{"formula": "WMo2CrC4", "sg": "No. 25", "case": "Pmm2 ordering, 44% unlike pairs", "xc": "LDA", "calculated band gap [eV]": 0.00}
{"formula": "CaScSn6", "sg": "No. 123", "xc": "PET-OMat-S (machine-learned potential)", "remark": "without LO-TO splitting", "maximum zone-center phonon frequency (no LO-TO splitting) [1/cm]": 164}
{"formula": "PtSe2", "sg": "No. 14", "xc": "DD-RSH-CAM", "calculated E_g^dir [eV]": 1.861}
{"formula": "La2In2Ge2O", "sg": "No. 139", "xc": "HSE06", "calculated band gap [eV]": 0.00}
{"formula": "Ni3Tl2SeS", "sg": "No. 160", "case": "in the Pd3Tl2SeS lattice", "xc": "r2SCAN", "DOS within ~0.2 eV of E_F [states/eV per atom]": 0.869, "second-order elastic constant C11 [GPa]": 26.80, "second-order elastic constant C12 [GPa]": 22.38, "second-order elastic constant C13 [GPa]": 11.83, "second-order elastic constant C33 [GPa]": 22.90, "second-order elastic constant C44 [GPa]": 15.56}
{"formula": "C14H8S2", "sg": "No. 14", "xc": "MACE-MPA-0+D3(BJ) (machine-learned potential)", "atomic volume [Å3/atom]": 11.2}
{"formula": "ScTiSnN", "sg": "P-6m2", "xc": "r2SCAN", "atomic volume [Å3/atom]": 15.6}
{"formula": "FeCo6Sb", "sg": "No. 123", "xc": "PET-OMat-S (machine-learned potential)", "Hill-averaged shear modulus G_H [GPa]": 71.58, "polycrystalline Young's modulus (Hill) [GPa]": 178.4, "second-order elastic constant C11 [GPa]": 180.9, "second-order elastic constant C12 [GPa]": 66.14, "second-order elastic constant C13 [GPa]": 96.54, "second-order elastic constant C33 [GPa]": 175.1}
{"formula": "CaPtGa6", "sg": "P4/mmm", "case": "-1% biaxial strain in the (001) plane", "xc": "PBEsol", "DOS within ~0.2 eV of E_F [states/eV per atom]": 0.302, "strain energy [meV atom⁻¹]": 0.845, "avg. in-plane stress (+ = tension) [GPa]": -0.466}
{"formula": "Sc2In3Ga2N7", "sg": "No. 107", "xc": "PET-OMat-S (machine-learned potential)", "atomic volume [Å3/atom]": 11.8}
{"formula": "calcite-type FeBO3", "case": "+2% uniaxial deformation along [0001]", "xc": "PBEsol", "harmonic average of the effective mass of holes over crystal directions [m_e]": 0.848, "maximum local spin moment [Bohr magnetons]": 3.818, "strain energy [meV atom⁻¹]": 1.907, "σ (uniaxial, tension positive) [GPa]": 3.638, "expt.": "unstrained FeBO3 (R-3c): ordered moment 4.7 μB (for Fe, 77 K)"}
{"formula": "open-framework Si (Si24)", "xc": "B3PW91", "calculated band gap [eV]": 1.52, "expt.": "band gap 1.29 eV (powder, optical absorption edge)"}
{"formula": "Fe2CoGe", "sg": "No. 123", "xc": "MACE-MPA-0 (machine-learned potential)", "K_0 [GPa]": 180}
{"formula": "PtCuGaMg", "sg": "No. 216", "xc": "HSE06", "DOS within ~0.2 eV of E_F [states/eV per atom]": 0.247, "average electron speed at the Fermi level [10⁵ m/s]": 12.85, "Hill-averaged shear modulus G_H [GPa]": 35.18, "polycrystalline Young's modulus (Hill) [GPa]": 96.62, "second-order elastic constant C11 [GPa]": 141.3, "second-order elastic constant C12 [GPa]": 119.6}
{"formula": "PtNi7", "sg": "No. 187", "case": "(0001) biaxial strain, ε = +2.4%", "xc": "MS-B86bl", "magnetization M [μB per atom]": 0.71}
{"formula": "C2H4N2Se2", "sg": "No. 14", "xc": "rVV10", "atomic volume [Å3/atom]": 13.5}